We ran rVV10 on Ge6H22N2O6P2 in P21/c and found that its bulk modulus is 11 GPa.
We ran DFT (LDA) on 3R graphite (C) (+1.5% uniaxial deformation along [11-20]) and found that its volume is 8 Å³ per atom. In the lab, unstrained C (R-3m) shows a volume of 8.74 Å³/atom (diffraction).
When Ag2ZnO4 in Fd-3m, #227 is calculated with revTPSS (remark: doubtful: a missing or small moment may come from starting with too little spin, or none), the density of states within about 0.4 eV of the Fermi level is 1.018 states/eV per atom.
We ran DFT (r2SCAN) on Mn2RuSn in F-43m, #216 (↑↑↓↓ spin order) and found that its net magnetic moment is 0.0 μB per atom.
We ran DFT (LDA) on ordered Ba0.5Sr0.5Te in P4/mmm, #123 and found that its shear modulus (Hill average) is 20.92 GPa, its Young's modulus (Hill average) is 52.80 GPa, its elastic constant C11 is 63.49 GPa, its elastic constant C12 is 37.72 GPa and its elastic constant C13 is 9.66 GPa.
When Y8ON in C2, #5 (+3% biaxial strain parallel to (010), zero out-of-plane strain) is calculated with DFT (r2SCAN), the mean distance to the nearest neighbour is 2.208 Å, the shortest distance from N to its first shell of neighbours is 2.206 Å and the longest distance from N to its first shell of neighbours is 2.206 Å.
We ran DFT-PBEsol on La5AgS8 in I-4, #82 and found that its volume is 23 Å³ per atom.
When Sn4Si3 in R3m (+2% biaxial strain in the (0001) plane) is calculated with vdW-DF2, the density of states within about 0.4 eV of the Fermi level is 0.091 states/eV per atom.
When Mg3In2Pb3 in Immm is calculated with PET-OMAD-S (machine-learned potential), the bulk modulus is 41 GPa.
When Sc2O3 in R-3c is calculated with Hartree-Fock (remark: doubtful: it includes the strain energy of another functional's geometry), the energy relative to the Pbca structure is -27.60 meV/atom.
We ran DFT (r2SCAN) on B2 PdAl (+1.6% biaxial strain parallel to (001), zero out-of-plane strain) and found that its mean distance to the nearest neighbour is 2.671 Å, its shortest distance from Al to its first shell of neighbours is 2.671 Å and its longest distance from Al to its first shell of neighbours is 2.671 Å.
We ran SG4 on ordered Sn0.5Si6.5Pb in P-42m, #111 ((001)-plane biaxial strain: -2.4%) and found that its volume is 22 Å³ per atom.
When FeNi2Se4 in C2/m (spins parallel) is calculated with OFR2, the net magnetic moment is 0.1 μB per atom.
When WNi7 in P-6m2, #187 (+3% uniaxial deformation along [1-100]) is calculated with EAM (force field), the energy relative to the unstrained cell is 2.823 meV/atom and the uniaxial stress, positive in tension is 3.157 GPa.
We ran SevenNet-l3i5 (machine-learned potential) on TaGeSe2 in P63/mmc (remark: without LO-TO splitting) and found that its highest zone-center phonon frequency is 311 cm⁻¹.
We ran PBEsol+SOC on ScSb in P4/mmm, #123 and found that its density of states within about 0.2 eV of the Fermi level is 1.222 states/eV per atom.